Computed values

monoclinic CsBrCl4 in C2/m, #12 was studied in r2SCAN+rVV10, where its mass per unit volume equals 3.09 g/cm^3, its energy relative to competing phases equals 14 meV per atom and its cohesive energy equals 2.20 eV per atom. orthorhombic NaCuZrS3 in Cmcm, #63 was studied in r2SCAN meta-GGA, where its calculated Eg (direct) equals 0.82 eV. In the lab, it shows a band gap of 1.4 eV (powder, diffuse reflectance). orthorhombic TaNbSe2Cl2 in Pmn21, #31 was studied in DD-r2SCANH with spin-orbit coupling, where its calculated band gap equals 1.15 eV. LaNi in Cmcm was studied in phonons alone in PBEsol, at 300 K, where its electron MFP at 300 K equals 3.5 nm. TlC2O2 in C2/m was studied in HSE06, on the structure from r2SCAN, of the electrons alone, at long wavelengths, where its birefringence at the HSE06 level equals 0.450 and its n (HSE06) equals 2.000. Within r2SCAN meta-GGA, monoclinic CaAc2HfS6 in P21/c, #14 is found to have a calculated Kane energy parameter of the lowest vertical band-to-band transition of 0.37 eV. tetragonal Ca2As in I4/mmm, #139 was studied in r2SCAN+rVV10 (remark: only rough, in a semimetal), where its plasma frequency anisotropy ωp,mid/ωp,max along the principal axes equals 1. monoclinic CsGeH3 in Cm, #8 was studied in r2SCAN meta-GGA, where its mass per unit volume equals 2.92 g/cm^3, its energy relative to competing phases equals 15 meV per atom and its cohesive energy equals 2.51 eV per atom.